Computed values

We ran SCAN on Fe$_3$GeS$_4$O (P-6m2) (using the V$_3$GeS$_4$O cell parameters) and found that its total magnetic moment per atom is 1.33 Bohr magnetons per atom.
We ran LDA on NiTi2 (Fm-3m) (on the lattice of NiCu2) and found that its total magnetic moment per atom is 0.00 Bohr magnetons per atom.
When MnNbAs$_2$ (P-3m1) (+2% biaxial strain in (0001), no Poisson relaxation) is calculated with PW91, the total magnetic moment per atom is 0.60 Bohr magnetons per atom.
We ran PBEsol on vanadium sesquioxide (Ia-3) and found that its total magnetic moment per atom is 0.80 Bohr magnetons per atom.
When manganese phosphorus trisulfide (C2/m) is calculated with HSE06, the total magnetic moment per atom is 0.00 Bohr magnetons per atom.
We ran PBEsol on ScMn$_2$Sb$_2$ (P-3m1) (-1.2% (0001) biaxial strain) and found that its total magnetic moment per atom is 0.00 Bohr magnetons per atom.
We ran PW91 on AgRu3 (Pm-3m) and found that its total magnetic moment per atom is 0.37 Bohr magnetons per atom.
We ran LDA on MoVTe$_4$ (P-6m2) and found that its total magnetic moment per atom is 0.10 Bohr magnetons per atom.
When FeCo$_6$Pt (P4/mmm) is calculated with SCAN, the total magnetic moment per atom is 1.77 Bohr magnetons per atom.
We ran r2SCAN on lithium manganese phosphate (Pnma) (under uniaxial strain of -1.5% in the [001] direction) (remark: not the ground state) and found that its total magnetic moment per atom is 0.71 Bohr magnetons per atom.
When D022 VPt$_3$ is calculated with PBE, the total magnetic moment per atom is 0.14 Bohr magnetons per atom. When it is measured, the saturation moment per atom is 0.025 μB (4.2 K, high-field magnetization to 150 kOe).
We ran PBE on 3R-silver nickelate (-2.4% [11-20] uniaxial strain, lateral dimensions fixed) and found that its total magnetic moment per atom is 0.23 Bohr magnetons per atom.
When CuFeOS (P3m1) is calculated with PBE (remark: not the ground state), the total magnetic moment per atom is 1.09 Bohr magnetons per atom.
When PdRuFe4 (Cmme) (-1.2% biaxial strain in the (001) plane) is calculated with PBE, the total magnetic moment per atom is 1.88 Bohr magnetons per atom.
When MoVS$_4$ (P-6m2) (+3% (0001) biaxial strain) is calculated with PBE+D3(BJ), the total magnetic moment per atom is 0.13 Bohr magnetons per atom.
When B2 CoFe (Pm-3m) is calculated with PBE, the total magnetic moment per atom is 2.24 Bohr magnetons per atom. In experiments on it, the saturation moment per atom is 2.5 μB (ordered CsCl type, 298 K, atomically ordered, approximate value).